First-principles data

lithium magnesium gallium oxide LiMg4GaO6 (P3112) by DD-r²SCANH with spin-orbit coupling → computed Eg 8.0 eV
K2PdBr6 (Fm-3m), gap: HSE06, wavelength: 589, thickness: 500 by r²SCAN+rVV10 with independent particles and HSE06's gap → high-frequency dielectric constant ε∞ in the independent-particle approximation 5.61
PrPt3Si (P4mm) by PBE → shear modulus G 61.6 GPa, Young's modulus (Y) 163 GPa
TeO2 (P-3) by HSE06 → computed direct gap Eg^dir 1.61 eV; vs measured: TeO2 (alpha-TeO2 (paratellurite), P41212): smallest direct gap = 3.79 eV (powder, diffuse reflectance spectroscopy)